First-principles data

With GLLB-SC, we obtain for tetragonal zircon BiVO₄ (uniaxially strained by +2.4% along [110], zero transverse strain) (remark: doubtful) a me* of 1.69 m_0.

With PET-MAD-S 1.6 (machine-learned potential), we obtain for PbSi₄CGe₄ in R3m, rhombohedral a volume of 20.8 Å^3/atom.

With LDA, we obtain for a 2D sheet of ScSbSe₂Te (in-plane εxx = εyy = +2%) a mean distance to the closest neighbouring atom of 2.778 Å, a vertical distance between the top and bottom atoms of 6.527 Å, a smallest first-neighbour distance of scandium of 2.789 Å and a maximum distance from Sc to its first-shell neighbors of 2.813 Å.

Calculations on GaAl₂AsSb₂ in Pm, monoclinic (strained +1.5% in shear between [010] and [100]) with PBE yield a mean distance to the closest neighbouring atom of 2.578 Å, a smallest first-neighbour distance of arsenic of 2.492 Å and a maximum distance from As to its first-shell neighbors of 2.584 Å.

With PBEsol, we obtain for FeCoTe₂ in Imm2, orthorhombic (biaxial ε∥ = +1.2%, (001) plane) a volume of 17.4 Å^3/atom.

Calculations on PtSeTe in P3m1, trigonal with rev-vdW-DF2 yield a length of lattice vector a of 3.940 Å, a c lattice constant of 5.046 Å, a D_calc of 9.832 g/cm3 and a mean distance to the closest neighbouring atom of 2.625 Å.

With PBEsol, we obtain for ScYAl2N4 in Pm a computed Eg (direct) of 2.656 eV.

Calculations on Si2GeO6 in C222 (+0.8% uniaxial strain along [100]) with PBEsol yield a length of lattice vector a of 5.184 Å, a lattice parameter b of 9.036 Å, a c lattice constant of 5.645 Å, a D_calc of 2.823 g/cm3, a mean distance to the closest neighbouring atom of 1.632 Å and a smallest first-neighbour distance of silicon of 1.617 Å.

With EAM (force field), we obtain for Ni2Pd in P-3m1 a C44 of 47.13 GPa, a Poisson's ratio from the Hill-averaged bulk and shear moduli of 0.336, a speed of sound (longitudinal, polycrystalline) of 4.662 km s⁻¹, a vt (polycrystal) of 2.319 km s⁻¹ and a Debye temperature ΘD from the average sound velocity of 334.1 K.

Calculations on Pb₂ZrNbO₆ in Pmm2, orthorhombic with PBEsol yield a volume of 13.9 Å^3/atom.

Calculations on TiTaO₄ in P4̄2₁m, tetragonal (biaxial ε∥ = -0.75%, (001) plane) with LDA yield a magnetization M of 0.15 μB per atom.

With PBEsol, we obtain for Pt₅NiGe₃Si in Amm2, orthorhombic (strained +0.75% in shear between [010] and [100]) a near-Fermi-level density of states (DOS, window half-width ≈ 0.2 eV) of 0.407 states/eV per atom, an elastic strain energy of 0.168 meV/atom and a shear stress τ of 0.468 GPa.

With rev-vdW-DF2, we obtain for VSiC₂ in P6₃mc, hexagonal (at 5 GPa) a near-Fermi-level density of states (DOS, window half-width ≈ 0.2 eV) of 0.507 states/eV per atom.

With SevenNet-l3i5 (machine-learned potential), we obtain for β-Si₃N₄ in P6₃/m, hexagonal (uniaxially strained by -1.5% along [0001]) a volume of 10.5 Å^3/atom. In experiments on unstrained Si3N4 (P63/m), the volume is 10.39 Å³/atom (200 K, diffraction).

Calculations on IrSe₂ in P3̄m1, trigonal with LDA yield an E_form of -0.29 eV atom⁻¹.

Calculations on NaZn2In2 in I4/mmm (on the lattice of NaZn2Al2) with LDA yield a near-Fermi-level density of states (DOS, window half-width ≈ 0.2 eV) of 0.342 states/eV per atom.

Calculations on NaLaHf₂O₆ in I4̄2m, tetragonal (biaxial ε∥ = -1%, (110) plane) with r2SCAN yield a volume of 13.0 Å^3/atom.

Calculations on ScGaAl₂O₆ in P3̄m1, trigonal with PBEsol yield a hole eff. mass (directional harmonic avg.) of 0.813 m_0.

With PBE+D3(BJ), we obtain for ZrTaSe₂Te₂ in Cm, monoclinic an E_form of -0.79 eV atom⁻¹.

With PBEsol0, we obtain for Al3As2P in P3m1 a computed Eg (direct) of 3.475 eV.

Calculations on Sc2InAlN4 in Pmmm (at 20 GPa) with HSE06 yield a computed Eg (direct) of 1.910 eV.

With r2SCAN, we obtain for SrCr2O5 in C2/m a highest spin magnetic moment among all atomic sites of 2.750 Bohr magnetons.

Calculations on a 2D sheet of In₆Se₅S (uniaxially strained by +2% along a shortest lattice vector) with PBEsol (remark: doubtful) yield an electron affinity χ of 4.50 eV.

Calculations on Al₅NP₂As₂ in R3m, rhombohedral with PET-OMAD-S (machine-learned potential) yield a C44 of 34.09 GPa.

With PBEsol, we obtain for Sn₂PbSi in R3m, rhombohedral a volume of 32.6 Å^3/atom.

With r2SCAN, we obtain for Y₂MnFeO₆ in Fm3̄m, cubic (at the lattice parameters of La₂MnFeO₆) a magnetization M of 0.71 μB per atom.

Calculations on Pd5AuSn2 in Amm2 (at 12 GPa) with PBEsol yield a maximum distance from Au to its first-shell neighbors of 2.865 Å and a ΔV/V0 of -5.730 %.

Calculations on Mg₃H₄O₅ in P3̄m1, trigonal with HSE06@PBE yield a computed Eg (direct) of 5.671 eV.

With PBEsol, we obtain for a 2D sheet of Sc₂SeTe₂ (remark: doubtful) an ionization potential of 5.36 eV.

With RPBE, we obtain for LaTiNO₂ in Pmma, orthorhombic a hole eff. mass (directional harmonic avg.) of 0.463 m_0.

Calculations on ZrCuPb₂ in P4/nmm, tetragonal ((001) in-plane biaxial strain of +3.6%, no out-of-plane cell relaxation) with PBEsol (remark: doubtful) yield an elastic strain energy of 30.47 meV/atom.

Calculations on ordered CdS₀.₅Te₀.₅ in Cm, monoclinic (biaxial ε∥ = +1%, (010) plane) with PBEsol yield an elastic strain energy of 1.150 meV/atom and an average in-plane normal stress (+ tensile, − compressive) of 0.748 GPa.